B31 nickel monosilicide, -0.8% biaxial strain in the (010) plane
functional: LDA
density of states within about 0.2 eV of the Fermi level: 0.237 states/eV per atom
mean in-plane stress, positive in tension: -1.577 GPa

monoclinic Si4CSn3 (No. 6), +2% uniaxial strain along [010]
functional: PET-MAD-S 1.6 (machine-learned potential)
volume: 22.1 Å³/atom

tetragonal NaMgAs (sodium magnesium arsenide) (No. 129), at 0.5 GPa
functional: GGA-PBEsol
volume: 22.4 Å³/atom
observed: NaMgAs (P4/nmm) at ambient pressure: volume 23.26 Å³/atom (diffraction)

monoclinic ordered Hf0.5Zr0.5O2 (No. 4), -0.8% biaxial strain in the (100) plane
functional: PET-OMAD-S (machine-learned potential)
energy relative to the unstrained cell: 1.729 meV/atom
mean in-plane stress, positive in tension: -2.979 GPa

filled skutterudite Fe4LaP12, -0.8% uniaxial strain along [111]
functional: PET-OMAD-S (machine-learned potential)
volume: 13.6 Å³/atom
observed: unstrained Fe4LaP12 (Im-3): volume 14.13 Å³/atom (diffraction)

cadmium(II) selenide (CdSe), two-dimensional crystal
functional: HSE03
calculated band gap: 1.02 eV

Na2Re2NiO7 (Cmcm)
functional: PBE+U
lattice constant a: 19.33 Å
lattice constant b: 5.620 Å
lattice constant c: 5.600 Å

BiSbS3, two-dimensional crystal
functional: GGA-PBE
hole mass (harmonic mean over directions): 1.234 m_e

FeSi-type RuGe
functional: B3LYP
remark: doubtful: the step to a band edge, which was taken from another method's bands, may not hold here
calculated smallest direct gap: 1.071 eV
observed: band gap 0.15 eV (B20 cubic, ceramic, electrical resistivity)

hexagonal titanium monoaluminide (TiAl) (No. 187)
functional: PET-OMat-S (machine-learned potential)
energy relative to the CuPt type structure: -44.15 meV/atom

monoclinic PtReTe4 (platinum rhenium telluride) (No. 10)
functional: GGA-PBEsol
density of states within about 0.2 eV of the Fermi level: 0.669 states/eV per atom
spin polarisation near the Fermi level: 9.92 %
largest spin moment on one atom: 0.499 μB

rhombohedral CoNi3Sn4 intermetallic (No. 146)
functional: RPBE
density of states within about 0.2 eV of the Fermi level: 0.677 states/eV per atom

orthorhombic cobaltous chromate (CoCrO4) (No. 62)
functional: GGA-PBEsol
formation energy: -1.48 eV/atom

trigonal Mg2PCl (No. 156)
functional: SCAN
remark: doubtful
hole mass (harmonic mean over directions): 0.441 m_e

Zr2Ag (I4/mmm)
functional: GGA-PBEsol
volume: 20.6 Å³/atom
observed: volume 21.08 Å³/atom (diffraction)

orthorhombic AgBiF4 (silver bismuth fluoride) (No. 65)
functional: RPBE
formation energy: -1.97 eV/atom

dibismuth tritelluride (Bi2Te3), two-dimensional crystal, +2% uniaxial strain along a shortest lattice vector
functional: PW91
calculated band gap: 0.92 eV

tetragonal Ba3ZrSn2O9 (barium zirconium tin oxide) (No. 123)
functional: r²SCAN
transverse speed of sound in a polycrystal: 3.858 km/s
elastic Debye temperature: 523.9 K

tetragonal Sr2HgCrS4 (strontium mercury chromium sulfide) (No. 123), +1.5% shear strain between [001] and [100]
functional: GGA-PBE
largest spin moment on one atom: 3.663 μB

orthorhombic HfWTi2O8 (hafnium tungsten titanium oxide) (No. 35)
functional: MS2
calculated band gap: 0.00 eV

ZrTiS2Se2 (Pm)
functional: LDA
remark: doubtful: it includes the strain energy of another functional's geometry
formation energy: -1.49 eV/atom

orthorhombic BaSrZr2O6 (barium strontium zirconium oxide) (No. 25), +1.2% uniaxial strain along [001]
functional: rigid-ion Morse (force field)
remark: doubtful
energy relative to the unstrained cell: 2.238 meV/atom
uniaxial stress, positive in tension: 4.013 GPa

GeBiGaTe4 (I-4m2)
functional: GGA-PBE
density: 6.572 g/cm³
mean distance to the nearest neighbour: 2.965 Å
lattice constant a: 6.099 Å
lattice constant c: 11.71 Å
mean distance from the Ga site to its 6 nearest neighbours: 2.993 Å

SnZrS2Se2, two-dimensional crystal, +1% uniaxial strain along a shortest lattice vector
functional: LAK
remark: doubtful
ionization potential: 6.43 eV